| Compound | Space group | Case | Theory | Remark | Result | experiment |
|---|---|---|---|---|---|---|
| rhombohedral CdPbF₆ | R3̄, rhombohedral | on the lattice of ZnPbF6 | HSE06 | - | theoretical direct gap Eg,dir 4.402 eV | - |
| 3R-silver gallate | - | -1% uniaxial strain along [0001] | HSE06 | - | theoretical direct gap Eg,dir 3.565 eV | unstrained AgGaO2 (β, cristobalite structure, Pna21): band gap 2.18 eV |
| trigonal CdBeZn₂S₄ | P3m1, trigonal | +6.75% shear strain between [1-100] and [0001] | r2SCAN+D3(BJ) | - | theoretical direct gap Eg,dir 2.309 eV | - |
| rhombohedral Ga₃AlPAs₃ | R3m, rhombohedral | - | B3PW91 | - | theoretical direct gap Eg,dir 2.102 eV | - |
| trigonal ZrSn₂S₂Se₄ | P3m1, trigonal | - | HSE06 | - | theoretical direct gap Eg,dir 1.685 eV | - |
| orthorhombic BiInO₃ (bismuth indate) | Pna2₁, orthorhombic | +0.5% biaxial strain in the (010) plane | v2-sregTM | - | theoretical direct gap Eg,dir 3.332 eV | - |
| tetragonal GaAl₂P₃ | I4̄m2, tetragonal | +2.4% uniaxial strain along [001] | r2SCAN | - | theoretical direct gap Eg,dir 2.256 eV | - |
| tetragonal SrLu₂S₂H₄ | I4/mmm, tetragonal | - | PBEsol | doubtful: the gap is so narrow that the bands may be crossed or inverted | theoretical direct gap Eg,dir 1.608 eV | - |
| CdBr3 | C2 | - | DD-PBE0 | - | theoretical direct gap Eg,dir 4.554 eV | - |
| ScWN3 | Ama2 | on the lattice of YWN3 | evGW0@PBEsol | - | theoretical direct gap Eg,dir 2.135 eV | - |
| zinc-blende AlAs | F-43m | +2% biaxial strain in the (111) plane | DSH | - | theoretical direct gap Eg,dir 2.628 eV | unstrained AlAs (zincblende, F-43m): smallest direct gap 3.1 eV (low temperature) |
| rhombohedral B₅P₂As₂Sb | R3m, rhombohedral | - | TASK | - | theoretical direct gap Eg,dir 2.022 eV | - |
| RuAl2 | Fddd | -3% biaxial strain in the (001) plane, other dimensions held | N12-SX | - | theoretical direct gap Eg,dir 1.965 eV; strain-induced change in total energy 40.86 meV per atom; ⟨σ∥⟩ (tension positive) -16.91 GPa | - |
| rhombohedral In₃Ga₄P₆As | R3m, rhombohedral | on the lattice of In3Al4P6As | HSE06 | - | theoretical direct gap Eg,dir 1.508 eV | - |
| monoclinic RbTlPdF₃Br | Pm, monoclinic | -2% biaxial strain in the (001) plane | evGW0@r2SCAN | - | theoretical direct gap Eg,dir 4.544 eV | - |
| cubic trilithium antimonide | - | +1.2% shear strain between [110] and [001] | HSE06 | - | theoretical direct gap Eg,dir 3.082 eV; strain-induced change in total energy 0.397 meV per atom; shear stress σs 0.614 GPa | Li3Sb (Fm-3m): smallest direct gap 3.1 eV (film, optical) |
| tetragonal plumbous oxide | - | -3% uniaxial strain along [001] | r2SCAN+rVV10 | - | theoretical direct gap Eg,dir 2.537 eV | unstrained PbO (P4/nmm): smallest direct gap 2.84 eV (300 K, optical absorption) |
| monoclinic Ge₅Si₃ | Cm, monoclinic | -1% biaxial strain in the (010) plane | B3LYP+SOC | - | theoretical direct gap Eg,dir 1.406 eV; strain-induced change in total energy 2.518 meV per atom; ⟨σ∥⟩ (tension positive) -1.823 GPa | - |
| monoclinic TeSe₂ | C2/m, monoclinic | -1.5% biaxial strain in the (100) plane | PBE0 | - | theoretical direct gap Eg,dir 2.093 eV | - |
| trigonal Sn₂BO₃Br | P321, trigonal | on the lattice of Pb2BO3Br | HSE06 | - | theoretical direct gap Eg,dir 3.712 eV | - |
| rhombohedral ScKS₂ | R3̄m, rhombohedral | - | PBEsol | - | theoretical direct gap Eg,dir 2.426 eV | - |
| monoclinic Ag₂Bi₂S₃Se | C2, monoclinic | on the lattice of Ag2Tl2S3Se | WC | - | theoretical direct gap Eg,dir 0.497 eV | - |
| rhombohedral Cd₂Ga₂O₅ | R3m, rhombohedral | - | HSE06 | - | theoretical direct gap Eg,dir 1.471 eV | - |
| Zn5Hg3S8 | P3m1 | on the lattice of Cd5Hg3S8 | HSE06 | - | theoretical direct gap Eg,dir 1.138 eV | - |